Simulation summary

| formula | space group | functional | result | measured |
|---|---|---|---|---|
| KFeO2 | #21 | r²SCAN+U | volume 17.2 Å³/atom | KFeO2 (Pbca): volume = 15.55 Å³/atom (diffraction) |
| Y2Mn3IrSi4 | C2/m | DFT (PBE) | formation energy -0.73 eV/atom | - |
| InCl | #146 | a fit to the RPA's screening (on r²SCAN's bands) | inverse range of the screening 1.16 Å⁻¹ | - |
| calcite-type TmBO3 | - | DFT (PBE) | volume 11.6 Å³/atom | TmBO3 (P63/mcm): volume = 10.88 Å³/atom (diffraction) |